How well do first-principles methods describe ErBiW2O9 (Pnma)?

Volume: calculated: r2SCAN+D3 13.44 Å³/atom; HSE06 13.6 Å³/atom; PBE 14.02 Å³/atom; LDA 13.05 Å³/atom; revPBE 14.39 Å³/atom; r2SCAN 13.57 Å³/atom; PBE0 13.6 Å³/atom; r2SCAN0 13.35 Å³/atom; BLYP 14.51 Å³/atom; vdW-DF2 14.64 Å³/atom; revPBE+D3 13.77 Å³/atom; optB88-vdW 13.79 Å³/atom; optB86b-vdW 13.65 Å³/atom; PBEsol 13.46 Å³/atom | expt.: 13.79 Å³/atom (293 K, diffraction)